Computed values

Q: What does PBE give for CsAu5Se3 (P-3m1, no. 164)?
A: The net magnetic moment μ is 0.00 μB per atom.

Task: estimate the r²SCAN+rVV10 result for NbNi5Te2 (I4/mmm, no. 139).
Answer: E_form -0.23 eV per atom

Task: estimate the r2SCAN result for Sr3Fe2RhO9 (P4/mmm, no. 123).
Answer: volumetric mass density 5.93 g cm⁻³, energy above the lowest-energy combination of other phases 19 meV/atom, cohesive energy 5.17 eV per atom and N(E_F) 0.18 per eV per atom

Task: estimate the r2SCAN result for BaRh2SnAs (I4mm, no. 107).
Answer: calculated VBM–CBM gap 0.00 eV

Task: estimate the r2SCAN result for Ba7CaYFe (P-3m1, no. 164).
Answer: E_form 0.03 eV per atom

Q: What does r2SCAN give for CoCuAl2 (Fm-3m)?
A: The volumetric mass density is 6.02 g cm⁻³, the energy above the lowest-energy combination of other phases is 64 meV/atom, the cohesive energy is 4.29 eV per atom and the N(E_F) is 0.38 per eV per atom.

Q: What does r²SCAN+U give for La2FeIrO6 (P21/c)?
A: The volumetric mass density is 8.29 g cm⁻³ and the energy above the lowest-energy combination of other phases is 29 meV/atom.

Task: estimate the r²SCAN+rVV10 result for CeAcF6 (P2_1/m, no. 11).
Answer: rigidity modulus 32 GPa and Young's modulus (Y) 85 GPa

Task: estimate the an optimally tuned hybrid (PBE-based) result for AgTcO4 (I-42m, no. 121).
Answer: tuned short-range Fock exchange fraction α 38.1 % and spatial spread of the Wannier orbital on which the hybrid functional is tuned 1.66 Å²

Task: estimate the r2SCAN result for LuBeSn (P6_3/mmc, no. 194).
Answer: rigidity modulus 59.7 GPa and Young's modulus (Y) 144 GPa

Task: estimate the r2SCAN result for AgBaF4 (Cmc2_1, no. 36).
Answer: maximum magnetic moment on an individual atom 0.43 μ_B, saturation magnetization 0.00 T and E(lowest non-FM order) − E(FM) -66 meV per magnetic atom

Task: estimate the HSE06 result for RbV2HSe2 (P4/mmm, no. 123).
Answer: atomic volume 20.6 Å^3/atom

Task: estimate the r2SCAN result for Na2TiTeO6 (R3, no. 146).
Answer: calculated VBM–CBM gap 3.23 eV

Q: What does r2SCAN give for KLiP2O6 (C2, no. 5)?
A: The atomic volume is 13.7 Å^3/atom.
In experiments on KLiP2O6 (P21/c), the volume is 13.83 Å³/atom (diffraction).

Task: estimate the r2SCAN result for LuTaN3 (Pbam).
Answer: E_form -1.39 eV per atom

Q: What does r2SCAN give for HfMn2Au (Fm-3m, no. 225)?
A: The E_form is -0.10 eV per atom.

Task: estimate the HSE06 result for CsCuBr2 (Cmcm).
Answer: calculated minimum direct energy gap 3.55 eV

Task: estimate the r2SCAN result for Cs2PuF6 (P-3m1, no. 164).
Answer: volumetric mass density 5.56 g cm⁻³, energy above the lowest-energy combination of other phases -23 meV/atom and cohesive energy 4.65 eV per atom

Task: estimate the PBE result for HoTm3O6 (R3, no. 146).
Answer: volumetric mass density 9.01 g cm⁻³ and energy above the lowest-energy combination of other phases 50 meV/atom

Task: estimate the r2SCAN result for LiBH4 (Pnma, no. 62).
Answer: atomic volume 8.6 Å^3/atom

Task: estimate the r²SCAN+rVV10 result for K2NiF4-type Ba2PbO4.
Answer: E_form -2.29 eV per atom

Q: What does r2SCAN give for cubic Rb2KLuF6?
A: The volumetric mass density is 4.20 g cm⁻³, the energy above the lowest-energy combination of other phases is 25 meV/atom and the cohesive energy is 4.73 eV per atom.

Q: What does HSE06 give for TlBiSe2 (R-3m, no. 166)?
A: The calculated VBM–CBM gap is 0.49 eV.

Q: What does r²SCAN+U give for CrSnF4 (I4/mcm) (remark: the magnetic order is undecided)?
A: The maximum magnetic moment on an individual atom is 3.07 μ_B, the saturation magnetization is 0.53 T and the E(lowest non-FM order) − E(FM) is 0.0 meV per magnetic atom.